Computed values

compound & symmetry & case & method & volume per atom [Å3/atom] & experimental value \\
\hline
As1 Fe1 Mn1 & P$\bar{6}$2m & - & PBE & 13.1 & volume 13.38 Å³/atom (diffraction) \\
ScIn2GaO6 & P-6m2 & - & PBE & 12.6 & - \\
rutile germania & P4$_2$/mnm & under uniaxial strain of +2% in the [100] direction & MACE-MPA-0 (machine-learned potential) & 9.8 & unstrained GeO2 (P42/mnm): volume 9.23 Å³/atom (diffraction) \\
2H-tungsten diselenide & - & under uniaxial strain of -0.8% in the [1$\bar{1}$00] direction & PBE+D3(BJ) & 19.7 & unstrained WSe2 (P63/mmc): volume 20.26 Å³/atom (diffraction) \\
In2GaN2As & P3m1 & -1% uniaxial strain along [0001] & PBE & 18.3 & - \\
ZnCd2S2Se & P3m1 & - & PET-OMat-S (machine-learned potential) & 25.3 & - \\
Ge2 Hf1 O8 Zr1 & P422 & biaxially strained by -2.4% in the (001) plane & PBEsol & 9.8 & - \\
CdZnV4O8 & F-43m & - & LDA & 10.2 & - \\
ordered W$_{0.5}$Mo$_{0.5}$O$_3$ & Imma & P = 2 GPa & MACE-MPA-0 (machine-learned potential) & 14.3 & - \\
Ge3 Si5 Ti3 W1 & P2 & - & r²SCAN & 14.5 & - \\
Cr1 Pt1 S4 & P2/m & under uniaxial strain of +0.75% in the [001] direction & rev-vdW-DF2 & 17.5 & - \\
Hg3 S2 Se1 & Cm & - & Stillinger-Weber (force field) & 26.1 & - \\
C2 Pb5 Si1 & P3m1 & biaxially strained by +0.75% in the (0001) plane & r²SCAN & 23.5 & - \\
MnFe2O4 & F-43m & - & PET-OMat-S (machine-learned potential) & 11.7 & MnFe2O4 (Fd-3m): volume 10.96 Å³/atom (diffraction) \\
sulphur & P3$_2$21 & biaxially strained by +0.75% in the (0001) plane & r²SCAN+D3(BJ) & 24.2 & unstrained S (Fddd): volume 26.15 Å³/atom (293 K, diffraction) \\
calcium cyanamide & R$\bar{3}$m & - & SevenNet-0 (machine-learned potential) & 14.9 & volume 14.54 Å³/atom (diffraction) \\